DFT results

Tl3(TeO3)F (R3m, no. 160) | r2SCAN | net magnetization: 0.00 μB/atom
KCu2S2 (I4/mmm) | PBEsol | phonon-limited resistivity along the most conductive direction at 300 K: 33.30 μΩ-cm | maximum-to-minimum directional resistivity ratio: 5.27 | Ziman resistivity ρe-ph at T = 77 K: 7.34 μΩ-cm | temperature coefficient of the phonon-limited resistivity at 300 K: 0.37 % per K | electron momentum relaxation time at 300 K (Drude model): 15.4 fs | plasma frequency (PBEsol): 2.64 eV
LiBrO3·H2O (P1), gap: HSE06, wavelength: 589, thickness: 500 | an independent-particle absorption spectrum (r2SCAN, shifted to HSE06's gap) | Abbe number Vd: 37.3
CuSCN (P63mc) | r2SCAN, for one domain at 0 K | abs(d33): 0.2 pC/N
PbSb2O6-type CaSb2O6 (P-31m, no. 162), temperature: 300, carriers: electrons, doping: 19 | r2SCAN | deformation potential constant E1 for electrons: 5.9 eV | electronic dielectric constant supplied to AMSET: 3.4 | zero-frequency dielectric constant ε(0) given to AMSET: 8.9 | effective polar optical phonon energy: 59 meV | input longitudinal modulus for the AMSET calculation: 186 GPa
YZnGa (P-6m2, no. 187) | PBEsol | electrical resistivity at 300 K: 20.0 μΩ-cm
MgHf2N3 (P-3m1) | r2SCAN+rVV10, from the optical spectrum | plasma frequency of the conduction electrons: 4.69 eV
SrAl2As2 (P6_3/mmc, no. 194), temperature: 300, grain: 50 | Boltzmann equation in PET-MAD, on a structure that the potential relaxed and DFT didn't | mean lattice thermal conductivity κL at 300 K (BTE, machine learning potential): 11.14 W/(m K) | lattice thermal conductivity along the most conductive direction at 300 K from the Boltzmann transport equation with a machine-learned potential: 12.78 W/(m K) | lowest directional lattice thermal conductivity at 300 K from the Boltzmann transport equation with a machine-learning interatomic potential: 7.87 W/(m K) | anisotropy factor κ_lat(max)/κ_lat(min) at T = 300 K from the BTE with MLIP force constants: 1.63 | isotopically pure mean κL at 300 K (MLIP, BTE): 11.22 W/(m K) | average phonon linewidth-to-frequency ratio at 300 K from the Boltzmann transport equation with a machine-learned interatomic potential: 0.7 %
NaIn2 (Cmcm, no. 63) | r2SCAN | r2SCAN resistivity of a square wire of width 8 nm at 300 K: 34.4 μΩ-cm
CdBeF4 (I4_1/a, no. 88), temperature: 300 | Boltzmann equation in PET-MAD, on a structure that the potential relaxed and DFT didn't | mean lattice thermal conductivity κL at 300 K (BTE, machine learning potential): 3.48 W/(m K) | lattice thermal conductivity along the most conductive direction at 300 K from the Boltzmann transport equation with a machine-learned potential: 4.08 W/(m K) | lowest directional lattice thermal conductivity at 300 K from the Boltzmann transport equation with a machine-learning interatomic potential: 2.30 W/(m K) | anisotropy factor κ_lat(max)/κ_lat(min) at T = 300 K from the BTE with MLIP force constants: 1.77 | isotopically pure mean κL at 300 K (MLIP, BTE): 3.50 W/(m K) | average phonon linewidth-to-frequency ratio at 300 K from the Boltzmann transport equation with a machine-learned interatomic potential: 2.9 %
Na2RuONBr5 (Pmn21), no spin | r2SCAN+rVV10 | G-modulus: 4 GPa | elastic modulus (E): 11 GPa
LuHfN2 (I41/amd) | r2SCAN | calculated density: 12.92 g cm⁻³ | formation energy ΔEcp relative to the most competing phases: 25 meV/atom | cohesive energy: 7.07 eV/atom | DOS at the Fermi level: 0.22 per eV per atom
zincospiroffite (Zn2Te3O8) | DD-r2SCANH with spin-orbit coupling | calculated bandgap energy: 5.57 eV; vs experiment: band gap 3.75 eV (single crystal, optical absorption)
ThRu3Si2 (P6/mmm, no. 191) | PBE | net magnetization: 0.00 μB/atom
NaAu4Ga4 (I422) | r2SCAN | atomic volume: 20.8 Å3/atom
RbLiSn2O3 (R-3c, no. 167) | HSE06 | calculated bandgap energy: 2.48 eV